Calculations on antifluorite magnesium stannide with PBE+rVV10L (remark: without LO-TO splitting) yield a top zone-centre optical mode of 211 cm-1. Experimentally, it has a highest zone-centre phonon of 221 cm⁻¹ (antifluorite, ceramic, 300 K, Raman spectroscopy).

With PET-MAD-S 1.6 (machine-learned potential), we obtain for AsAuClSb (R3m, no. 160) (remark: without LO-TO splitting) a top zone-centre optical mode of 200 cm-1.

Calculations on CsCl-type CsF (Pm-3m) with DFT (PBEsol) (remark: without LO-TO splitting) yield a top zone-centre optical mode of 86 cm-1. Measurements on CsF (Fm-3m) find a highest zone-centre phonon of 127 cm⁻¹ (film, far-infrared transmission).

With PET-OMAD-S (machine-learned potential), we obtain for a sheet of GaIn3SSe3 (-0.75% biaxial strain in its plane) (remark: without LO-TO splitting) a top zone-centre optical mode of 298 cm-1.

Calculations on Mo3S8W (Imm2, no. 44) with PET-OMat-S+D3(BJ) (machine-learned potential) (remark: without LO-TO splitting) yield a top zone-centre optical mode of 459 cm-1.

Calculations on Hg2Se3TeZn2 (Fmm2, no. 42) with DFT (PBE) (remark: without LO-TO splitting) yield a top zone-centre optical mode of 189 cm-1.

With DFT-LDA, we obtain for Cl3Si (C2/m, no. 12) (+6.75% shear strain between [010] and [100]) (remark: without LO-TO splitting) a top zone-centre optical mode of 619 cm-1.

With SevenNet-l3i5 (machine-learned potential), we obtain for N2VZr (P-3m1, no. 164) (remark: without LO-TO splitting) a top zone-centre optical mode of 544 cm-1.